First-principles data

1. FePd5 (space group Cmmm), compare: mixture: BEEF-vdW against the same mixture relaxed again BEEF-vdW decomposition energy ΔEd (compound minus competing-phase mixture) -5 meV atom⁻¹
2. Bi4Te3Se3 (space group R3m): AMSET without the carriers' screening of phonons (r2SCAN's bands fitted to HSE06's, with spin-orbit coupling) hole mobility at 600 K (AMSET) 15 cm²/(V s), AMSET-calculated p-type power factor maximized over carrier concentration at 600 K 6.4 μW/(cm K²), p-type Seebeck coefficient S (10¹⁹ cm⁻³, 600 K, AMSET) 56 uV/K, ZT_max (p-type, T = 600 K, κph assumed) 0.30, second-best-axis μp at 600 K computed with AMSET 19 cm²/(V s), Fröhlich scattering rate for holes in the pristine material at 600 K 152.8 per ps
3. BaTe3O8 (space group C2/c): HSE calculated E_gap 4.22 eV
4. Ra2Sn (space group Pnma): HSE calculated minimum direct energy gap 0.24 eV, ρ_calc 6.49 g/cm³, E_hull (compound itself excluded from the hull) -47 meV atom⁻¹
5. Hf2Nb2C3 (space group R-3m), spin-orbit: if heavy: the bands' velocities (r2SCAN, with PBEsol's spin-orbit correction) plasma energy ħω_p calculated with r2SCAN, including any SOC shift 3.79 eV
6. ScAlO3 perovskite (space group Pnma), wavelength: 193, thickness: 2000, diameter: 50, bias: 3, gap: HSE06, bands: semilocal, hole mobility: 49: a device simulation on DFT inputs (remark: with an input set by hand) hole mobility in the photodiode 49.0 cm²/(V s)
7. Ti2Re (space group P-3m1): Ziman's formula (on r2SCAN's electron-phonon coupling, with PBEsol's spin-orbit correction) temperature coefficient of the phonon-limited resistivity at room temperature (r2SCAN, with any spin-orbit correction) 0.380 % per K
8. iron distannide (FeSn2) (space group P6222): r²SCAN magnetic moment per atom 0.75 μB/atom
9. K2Cd3SnP4 (space group Cm), (100) facet: r²SCAN E_surf 0.44 J m-2
10. TiRuSi (space group Pnma): r2SCAN+rVV10 volume 14.3 A^3/atom; vs experimental value: TiRuSi (Ima2): volume 14.16 Å³/atom (diffraction)
11. Dy5Ni2In4 (space group Pbam): r2SCAN+rVV10 (remark: 4f moments left out) magnetic moment per atom 0.00 μB/atom
12. SrMg4Ga2 (space group Cmmm): r²SCAN magnetic moment per atom 0.00 μB/atom
13. Y4PtAg3 (space group P4/mmm): r²SCAN ρ(300 K) 22.2 micro-ohm cm
14. MoSi2-type Hf2Cu: r²SCAN G 60.5 GPa, E-modulus 157 GPa
15. TiGeO4 (space group P-421m): r²SCAN G 131 GPa, E-modulus 333 GPa
16. RaS (space group Fm-3m): r2SCAN+rVV10 K0 43 GPa
17. Cs2SnP2 (space group Ibam), gap: HSE06, wavelength: 589, thickness: 500: r²SCAN calculated Kane energy EP of the lowest direct interband transition 0.02 eV
18. AgCuSnTe3 (space group P21/m): r2SCAN+rVV10 median-to-maximum ratio of the plasma frequencies along the three principal axes 0.96, solar absorptance of a flat surface 44 %, visible light transmission (VLT) at 10 nm film thickness 33 %, localized surface plasmon resonance quality factor −ε1/ε2 at 633 nm 0.00, power reflection coefficient at 633 nm 46 %, variation of reflectance R with polarisation at 633 nm 13 points
19. LiBiSiO4 (space group Pnma), (011) facet: r²SCAN E_surf 0.52 J m-2
20. Ba6Sb3O (space group Cmc21), (021) surface: r2SCAN+rVV10 E_surf 0.49 J m-2
21. Sb4TeSe2 (space group R-3m), gap: HSE06: r2SCAN+D4, with independent particles thickness giving an optical density (OD) of 3 at a wavelength of 193 nm 68 nm, film RI at 193 nm 0.98, imaginary part of the film's refractive index at 193 nm 1.66
22. AgZn2AlS4 (space group I-42m): TASK calculated TASK band gap indirectness (E_dir − Eg) 0.00 eV
23. Cs2Li2As (space group I4/mmm): rev-vdW-DF2 ρ_calc 2.50 g/cm³, E_hull (compound itself excluded from the hull) 127 meV atom⁻¹, D(EF) 0.42 per eV per atom
24. chalcopyrite copper aluminum ditelluride, gap: HSE06, wavelength: 1550, thickness: 500: an independent-particle absorption spectrum (r2SCAN, shifted to HSE06's gap) calculated blueshift of the optical absorption onset from the electronic band gap 0.16 eV, index of refraction at 1550 nm 2.85, birefringence Δn at 1550 nm 0.014; vs experimental value: refractive index 3.3 (chalcopyrite)